SevenNet-l3i5 (machine-learned potential) run on Ga2ZnTi (P4/mmm, No. 123) finished: bulk modulus = 101 GPa
LDA run on HfVPtS6 (Cm) finished: largest spin moment on one atom = 0.953 μB
r2SCAN run on Pd3Au (Cmmm, No. 65), at p = 3 GPa finished: density of states within about 0.2 eV of the Fermi level = 1.384 states/eV per atom, mean Fermi velocity = 2.814 10⁵ m/s
PBEsol run on CdPb6Se7 (I4/mmm, No. 139) finished: volume = 27.6 Å³/atom
r2SCAN+rVV10 run on β-PbO (Pbcm), at 4 GPa finished: volume = 17.4 Å³/atom [measured: PbO (Pbcm) at ambient pressure: volume 19.22 Å³/atom (diffraction)]
PBEsol run on AuTa (Cmme, No. 67) finished: volume = 17.2 Å³/atom
PET-MAD-S 1.6 (machine-learned potential) run on CdAu6 (R-3, No. 148) (remark: without LO-TO splitting) finished: highest zone-center phonon = 129 cm-1
HSE06 run on NiCrF6 (R-3, No. 148), (0001) in-plane biaxial strain of -3% finished: calculated smallest direct gap = 2.771 eV, largest spin moment on one atom = 1.813 μB, energy relative to the unstrained cell = 2.990 meV/atom, mean in-plane stress, positive in tension = -1.382 GPa
PBEsol run on Ni2Cu4Pd (P-1, No. 2) finished: formation energy = 0.00 eV/atom
PBEsol run on Pd2Ir7 (P-31m, No. 162), in the Ir7Ni2 lattice finished: calculated band gap = 0.00 eV
HSE06 run on BiAg3Rb2NaSb (R3m, No. 160) finished: calculated band gap = 1.43 eV
r2SCAN run on Ru2Ni2Ge3Si (Pm) finished: volume = 13.9 Å³/atom
r2SCAN run on TiMg6O8 (Fm-3m, No. 225), +2% [001] uniaxial strain finished: hole mass (harmonic mean over directions) = 1.909 m_e, energy relative to the unstrained cell = 2.483 meV/atom, uniaxial stress, positive in tension = 3.883 GPa
r2SCAN+D3(BJ) run on 6R-TaS2, -2.4% [1-100] uniaxial strain finished: density of states within about 0.2 eV of the Fermi level = 0.542 states/eV per atom, energy relative to the unstrained cell = 6.761 meV/atom, uniaxial stress, positive in tension = -4.661 GPa
mBEEF run on Ca2FeMoO6 (Fm-3m) finished: volume = 11.9 Å³/atom [measured: Ca2FeMoO6 (P21/c): volume 11.52 Å³/atom (diffraction)]
EAM (force field) run on PdCo9Fe2 (P3m1, No. 156), -2% [0001] uniaxial strain finished: volume = 11.5 Å³/atom
DD-r2SCANH run on C10H10Br6IN2P (C2/m, No. 12), at p = 2 GPa finished: calculated smallest direct gap = 2.492 eV
HSE06+D3(BJ) run on YHCl2 (P63/mmc), +1% uniaxial strain along [1-100], other dimensions held finished: calculated band gap = 5.31 eV
GW (G0W0@HSE06) run on SnCu2S2Te (Imm2, No. 44) finished: calculated smallest direct gap = 0.545 eV
r2SCAN run on ZrSrSe3 (Pnma, No. 62) finished: hole mass (harmonic mean over directions) = 0.394 m_e
RPA@PBEsol run on NiIrMnV (Pmmm, No. 47) (remark: doubtful: it includes the strain energy of another functional's geometry) finished: formation energy = -0.31 eV/atom
r2SCAN run on CuCaSr4 (P4/mmm, No. 123) finished: bulk modulus = 16 GPa
PET-OMAD-S (machine-learned potential) run on Ag3NaC4N4S4 (P1, No. 1) finished: volume = 18.3 Å³/atom
LAK run on AsS2 (C2, No. 5) (remark: doubtful: it includes the strain energy of another functional's geometry) finished: formation energy = -0.17 eV/atom